Computed values

In experiments on unstrained SnSe (orthorhombic (GeS-type, Pnma)), the smallest direct gap is 1.07 eV (single crystal, 20 K, photoreflectance).
Q: What does LDA give for beta-SnSe (+1.5% biaxial strain in the (010) plane)?
A: The calculated E_g (direct) is 0.314 eV.

Task: estimate the PBE0@PBE result for Al3P2As (P3m1, no. 156).
Answer: calculated bandgap 2.7 eV

In the lab, unstrained Al2Se3 (defect wurtzite, P63mc) shows a band gap of 3.1 eV (300 K).
Task: estimate the PBE0@PBE result for Al2Se3 (R3) (+0.75% biaxial strain in the (0001) plane).
Answer: calculated bandgap 2.6 eV

Task: estimate the GGA-PBEsol result for Pb2Si3C2Ge3 (R3m).
Answer: N(E) within ~0.2 eV of E_F 0.211 states/eV per atom

Q: What does MACE-MPA-0 (machine-learned potential) give for FeCoNi2 (F-43m, no. 216)?
A: The C11 is 182.2 GPa, the C12 is 199.7 GPa and the C44 is 156.1 GPa.

Task: estimate the LAK result for fcc Ir (Fm-3m, no. 225) (+0.75% biaxial strain in the (111) plane).
Answer: N(E) within ~0.2 eV of E_F 0.915 states/eV per atom, mean carrier speed at the Fermi energy 7.903 10⁵ m/s, E_strained − E_unstrained 3.496 meV/atom and average in-plane stress (tensile positive) 5.145 GPa

Task: estimate the LDA result for PtNi3Ge2Si2 (Pm, no. 6) (-1% uniaxial strain along [010]).
Answer: N(E) within ~0.4 eV of E_F 0.303 states/eV per atom

In the lab, MnPt3 (Pm-3m) shows a volume of 14.83 Å³/atom (diffraction).
Task: estimate the optB88-vdW result for L12 MnPt3 (spins alternating (110) planes).
Answer: atomic volume 15 A^3/atom

Q: What does rev-vdW-DF2 give for Ge3Pb5C5Sn3 (P3m1, no. 156)?
A: The atomic volume is 22 A^3/atom.

Task: estimate the MACE-MPA-0 (machine-learned potential) result for Ba2PbTi3O9 (Cmm2).
Answer: atomic volume 14 A^3/atom

Q: What does PET-OMat-S (machine-learned potential) give for Li5HfP3 (C2/c, no. 15) (remark: without LO-TO splitting)?
A: The highest Γ-point phonon frequency is 443 cm⁻¹.

Q: What does GGA-PBE give for FeCo2Ni (P4/mmm, no. 123)?
A: The net magnetic moment μ is 1.6 μB/atom.

Task: estimate the PBE+U result for Li3Fe3SbO8 (C2/m, no. 12).
Answer: atomic volume 11 A^3/atom

Q: What does GGA-PBEsol give for GeSi5N8 (I-4, no. 82) (at 12 GPa)?
A: The low-frequency dielectric constant is 10.

Task: estimate the r²SCAN result for SnGe2S3 (P4/mmm).
Answer: atomic volume 21 A^3/atom

When RbGeBr3 (perovskite) is measured, the band gap is 2.74 eV.
Q: What does r²SCAN give for cubic RbGeBr3 (Pm-3m)?
A: The calculated bandgap is 0.6 eV.

Q: What does GGA-PBEsol give for InGaN2 (P3m1) (-1% biaxial strain in the (10-10) plane)?
A: The CBM effective mass is 0.06 m_e.

Task: estimate the GGA-PBE result for TiTaSi2 (P-6m2, no. 187) (remark: without LO-TO splitting).
Answer: highest Γ-point phonon frequency 405 cm⁻¹

Q: What does GGA-PBEsol give for Li4CuAsF3 (P6/mmm, no. 191) (+1.5% uniaxial strain along [0001]) (remark: doubtful)?
A: The average lateral strain is -0.356 %.

Q: What does PW91 give for YPtBi (F-43m) (-0.8% uniaxial strain along [001]) (remark: without LO-TO splitting)?
A: The highest Γ-point phonon frequency is 157 cm⁻¹.

Task: estimate the r²SCAN result for Na4Br3Cl (Pm-3m, no. 221).
Answer: hole conductivity effective mass (directional harmonic mean) 1.095 m_e

When InS (Pnnm) is measured, the band gap is 2.07 eV (orthorhombic, 4.2 K).
Task: estimate the GW (G0W0@PBEsol) result for orthorhombic InS.
Answer: calculated bandgap 1.5 eV

Task: estimate the PET-OMat-S (machine-learned potential) result for Mg2BiVN4 (I-4m2, no. 119).
Answer: atomic volume 12 A^3/atom

Measurements on MgAg (Pm-3m) find a volume of 18.00 Å³/atom (diffraction).
Q: What does GGA-PBEsol give for MgAg (P3m1, no. 156)?
A: The atomic volume is 18 A^3/atom.

Task: estimate the GGA-PBE result for BaFe3NiC (P6/mmm, no. 191).
Answer: largest local magnetic moment (spin contribution) 2.010 Bohr magnetons

Q: What does GFN1-xTB (tight binding) give for Ge3Si (P-4m2, no. 115) (-3% biaxial strain in the (100) plane, other dimensions held)?
A: The E_strained − E_unstrained is 24.82 meV/atom and the average in-plane stress (tensile positive) is -5.910 GPa.

Task: estimate the GGA-PBEsol result for BaTi2SnS6 (P4/mmm, no. 123) (on the lattice of PbTi2SnS6).
Answer: average nearest-neighbor distance 2.532 Å and mean bond length between the Ba site and its 12 nearest neighbours 3.357 Å

Q: What does GGA-PBE give for IrPdSi2 (Pmm2, no. 25)?
A: The atomic volume is 14 A^3/atom.

Task: estimate the GGA-PBE result for GaAl2Sb3 (P3m1, no. 156).
Answer: calculated bandgap 0.4 eV

Q: What does RPBE give for Mg2CdZnO4 (P4mm, no. 99) (remark: without LO-TO splitting)?
A: The highest Γ-point phonon frequency is 543 cm⁻¹.

When unstrained CuGaSe2 (chalcopyrite, I-42d) is measured, a = 5.614, c = 11.022 Å (X-ray diffraction) and the density is 5.56 g/cm³.
Task: estimate the GGA-PBE result for chalcopyrite CuGaSe2 (+1% biaxial strain in the (001) plane).
Answer: lattice parameter a 5.745 Å, lattice parameter c 11.16 Å, crystal density 5.253 g/cc, average nearest-neighbor distance 2.455 Å, shortest center-to-vertex distance in the Ga coordination polyhedron 2.483 Å and longest Ga bond length in the first coordination shell 2.483 Å

Task: estimate the r²SCAN result for Cu3Ni (I4/mmm, no. 139).
Answer: atomic volume 11 A^3/atom